DFT results

Calculations on Cu<sub>4</sub>Ga<sub>2</sub>Ti<sub>3</sub> (P-62m, #189) with GGA-PBEsol (remark: without LO-TO splitting) yield a highest phonon wavenumber at q = 0 (without LO–TO splitting) of 285 cm-1. With HSEsol+SOC, we obtain for Cs2Li4AsSb (Pmm2) (remark: without LO-TO splitting) a highest phonon wavenumber at q = 0 (without LO–TO splitting) of 442 cm-1. With HISS, we obtain for H<sub>6</sub>Mg<sub>2</sub>Sr (P-31m, #162) (remark: without LO-TO splitting) a highest phonon wavenumber at q = 0 (without LO–TO splitting) of 1373 cm-1. Calculations on Na3AuO (Pm-3m) (+2% biaxial strain in the (001) plane) with GGA-PBEsol (remark: without LO-TO splitting) yield a highest phonon wavenumber at q = 0 (without LO–TO splitting) of 394 cm-1. With GGA-PBEsol, we obtain for sphalerite zinc telluride (remark: without LO-TO splitting) a highest phonon wavenumber at q = 0 (without LO–TO splitting) of 181 cm-1. In the lab, ZnTe (F-43m) shows a highest zone-centre phonon of 177 cm⁻¹ (zinc blende, single crystal, 300 K, off-resonance Raman). With PET-OMat-S (machine-learned potential), we obtain for MnRhSnTi (F-43m, #216) (remark: without LO-TO splitting) a highest phonon wavenumber at q = 0 (without LO–TO splitting) of 231 cm-1. Calculations on cubic aluminum antimonide (-3.6% biaxial strain in the (001) plane, other dimensions held) with GGA-PBEsol (remark: without LO-TO splitting) yield a highest phonon wavenumber at q = 0 (without LO–TO splitting) of 342 cm-1. As measured, unstrained AlSb (F-43m) has a highest zone-centre phonon of 319 cm⁻¹ (infrared reststrahlen reflectivity). With SOGGA, we obtain for NiY<sub>2</sub>Zn (Fm-3m, #225) (remark: without LO-TO splitting) a highest phonon wavenumber at q = 0 (without LO–TO splitting) of 174 cm-1.